DFT results

Crystal & Space group & System & Functional & Remark & Computed bandgap [eV] & lab value \\
\hline
tetragonal Cr$_2$Mn$_3$Al & P4/mmm & - & HSEsol & - & 0.0 & - \\
cubic ZrCu$_3$S$_4$ & P-43m & - & hybrid DFT (HSE06) & - & 0.0 & - \\
Li2TiN2 & P-3m1 & on the lattice of Li2HfN2 & WC & - & 1.0 & - \\
dehydroxylated pyrophyllite (Al$_2$Si$_4$O$_{11}$) & P-1 & +0.75% biaxial strain in the (001) plane & GW (G₀W₀@PBEsol) & - & 7.2 & - \\
orthorhombic InGa$_3$N$_4$ & Pmm2 & at 4 GPa & hybrid DFT (HSE06) & - & 2.2 & In0.25Ga0.75N (alloy, wurtzite, P63mc): band gap 2.71 eV (film, spectroscopic ellipsometry) \\
monoclinic TlSrFCl$_2$ & P2$_1$/m & on the lattice of TlCdFCl2 & mTASK & - & 6.7 & - \\
orthorhombic InAlN$_2$ & Pmc2$_1$ & -2.4% biaxial strain in the (010) plane, other dimensions held & hybrid DFT (HSE06) & - & 2.7 & Al0.5In0.5N (alloy, wurtzite, P63mc): optical gap 2.56 eV (film, sputtered on sapphire, degenerate n-type 10^20-10^21 cm-3, Burstein-Moss shifted) \\
hexagonal AuGa$_5$ & P-62m & - & DFT (r2SCAN) & - & 0.0 & - \\
tetragonal ZrTiZnGa & I-4m2 & - & hybrid DFT (HSE06) & - & 0.0 & - \\
Ge6Se2Te3S & C2 & - & hybrid DFT (HSE06) & - & 0.4 & - \\
rhombohedral MgBiO$_3$ & R3 & - & DD-r2SCANH & - & 2.5 & - \\
tetragonal In$_3$GaSb$_4$ & I-42m & - & HSEsol+SOC & doubtful: the gap is so narrow that the bands may be crossed or inverted & 0.0 & - \\
trigonal In$_3$GaAl$_2$N$_6$ & P3m1 & +2.4% biaxial strain in the (0001) plane & DFT (r2SCAN) & - & 0.9 & - \\
orthorhombic CaScZn$_4$ & Pmmm & -2% biaxial strain in the (001) plane & DFT (r2SCAN) & - & 0.0 & - \\
cubic BAs & - & - & DSH & - & 1.9 & band gap 1.82 eV (zincblende) \\
cubic VPtGa & F-43m & - & PBEsol+DMFT & - & 0.2 & - \\
tetragonal TiIrRhAl & I-4m2 & - & hybrid DFT (HSE06) & - & 0.0 & - \\
hexagonal HfTiBS & P6$_3$mc & - & HSEsol+SOC & - & 0.0 & - \\
tetragonal Al$_3$NAs$_2$ & I-4m2 & at 12 GPa & HSEsol & - & 1.3 & - \\
triclinic InSb$_2$Te & P-1 & - & HISS & - & 0.0 & - \\
Sr3Ti2SnO9 & P-3m1 & -1.2% uniaxial strain along [11-20] & DD-RSH-CAM & - & 5.5 & - \\
Cs2LiInCl6 & P-3m1 & -0.75% uniaxial strain along [1-100] & hybrid DFT (HSE06) & - & 5.1 & - \\
hexagonal RbIn$_2$TlSe$_4$ & P-6m2 & -2% biaxial strain in the (10-10) plane & DSH+SOC & - & 1.2 & - \\
orthorhombic Ba$_2$Ni$_2$SnSbGe$_4$ & Amm2 & on the lattice of Ba2Pt2SnSbGe4 & HSE03+SOC & - & 0.0 & - \\
trigonal Li$_2$TiF$_6$ & P-31m & on the lattice of Li2HfF6 & hybrid DFT (HSE06) & - & 6.8 & - \\
monoclinic MgCd$_2$BeS$_4$ & Pm & - & r2SCAN+D4 & - & 2.5 & - \\
monoclinic Zn$_2$Sn$_2$AsSb$_3$ & C2 & - & hybrid DFT (HSE06) & - & 0.4 & - \\
scheelite-type BaWO$_4$ & - & +2% biaxial strain in the (001) plane & DD-r2SCANH & - & 7.9 & - \\
rhombohedral Ga$_2$AlB$_2$P$_5$ & R3m & on the lattice of Ga2AlB2As5 & hybrid DFT (HSE06) & - & 1.4 & - \\
AlNbO4 & P2/c & +2% biaxial strain in the (100) plane & GW (G₀W₀@PBEsol) & - & 4.7 & - \\
monoclinic TeSe$_2$ & C2 & - & rVV10 & doubtful: it relaxed to a cell whose proportions differ from the given one's by over 8% & 0.4 & - \\
orthorhombic NbRuRhPt & Pmmm & - & optB88-vdW & - & 0.0 & - \\